hexagonal Ag₂ScAlO₄ in P6̄m2, m/n superlattice, m = 2, n = 2
functional: r2SCAN
heat of formation: -2.31 eV per atom

Sc4AlN5 in Immm
functional: rev-vdW-DF2
remark: doubtful: it includes the strain energy of another functional's geometry
heat of formation: -1.92 eV per atom

orthorhombic Ca₄Ag₃AuSb₄ in Imm2
functional: HSE06
heat of formation: -0.80 eV per atom

MoIrZn in P4mm
functional: r2SCAN+SOC
heat of formation: -0.21 eV per atom

Al3P2As in I-4m2
functional: LDA
remark: doubtful: it includes the strain energy of another functional's geometry
heat of formation: -0.56 eV per atom

trigonal LiInSb in P3̄m1
functional: r2SCAN
heat of formation: -0.44 eV per atom

tetragonal IrIn₂ in I4/mcm
functional: HSE06
heat of formation: -0.27 eV per atom

tetragonal ordered Hf₀.₅Zr₀.₅Si₀.₅Ge₀.₅O₄ in I4̄m2
functional: MACE-MPA-0 (machine-learned potential)
heat of formation: -3.01 eV per atom

tetragonal HfV₂N in P4/nmm
functional: HSE06
heat of formation: -0.94 eV per atom

hexagonal CaCuB in P6̄m2
functional: PBEsol
heat of formation: 0.15 eV per atom

hexagonal TaTi₃C₂N₂ in P6̄m2
functional: PET-OMat-S (machine-learned potential)
heat of formation: -1.13 eV per atom

hexagonal ZrMoSe₂Te₂ in P6̄m2
functional: r2SCAN+rVV10
heat of formation: -0.67 eV per atom

orthorhombic HfTaNiSi₃ in Amm2
functional: MACE-MPA-0 (machine-learned potential)
heat of formation: -0.45 eV per atom

orthorhombic CdMg₂STe₂ in C222
functional: rSCAN
remark: doubtful: it includes the strain energy of another functional's geometry
heat of formation: -0.91 eV per atom

trigonal trilithium phosphate in P3̄m1
functional: LDA
remark: doubtful: it includes the strain energy of another functional's geometry
heat of formation: -2.71 eV per atom
experiment: Li3PO4 (Pmn21): formation enthalpy -2096 kJ/mol (powder, 298.15 K, evaluated thermochemical data)

CsRb2KH4 in P4/mmm
functional: rev-vdW-DF2
heat of formation: -0.04 eV per atom

tetragonal CrFePt₂ in I4̄m2
functional: TM
heat of formation: -0.20 eV per atom

cubic HfRh₂Zn in Fm3̄m
functional: SCAN
heat of formation: -0.94 eV per atom

cubic TiMnRhGe in F4̄3m
functional: HSE06
heat of formation: -0.44 eV per atom

tetragonal Sr₄ZnAl in P4/mmm
functional: PBEsol
heat of formation: -0.10 eV per atom

orthorhombic LaAlTa₂O₈ in Imm2
functional: LDA
remark: doubtful: it includes the strain energy of another functional's geometry
heat of formation: -3.25 eV per atom

tetragonal La₂CuSiAl₆ in P4mm
functional: LAK
heat of formation: -0.45 eV per atom

monoclinic CsLiMgTe₂ in C2/m
functional: MACE-MPA-0 (machine-learned potential)
heat of formation: -1.08 eV per atom

orthorhombic Nb₂Co₃Rh₃ in Fmmm
functional: HSE06
heat of formation: -0.16 eV per atom

trigonal WNbC in P3̄m1
functional: PBEsol
heat of formation: -0.34 eV per atom

trigonal SrMg₂F₆ in P3̄1m
functional: PET-MAD-S 1.6+D3(BJ) (machine-learned potential)
heat of formation: -4.00 eV per atom

LiAgTe in F-43m
functional: PBEsol
heat of formation: -0.54 eV per atom

orthorhombic NbSi₄C₂Ge₃ in Imm2
functional: PBEsol
heat of formation: 0.21 eV per atom

Al5AgS8 in F-43m
functional: LDA
heat of formation: -1.16 eV per atom

WVSe3Te in P3m1
functional: HSE06+D3(BJ)
heat of formation: -0.61 eV per atom

rhombohedral InGa₃Al₃Sb₇ in R3m
functional: r2SCAN-L
remark: doubtful: it includes the strain energy of another functional's geometry
heat of formation: -0.23 eV per atom

monoclinic CsTlTeSe₄ in Cm
functional: RPA@r2SCAN
heat of formation: -0.49 eV per atom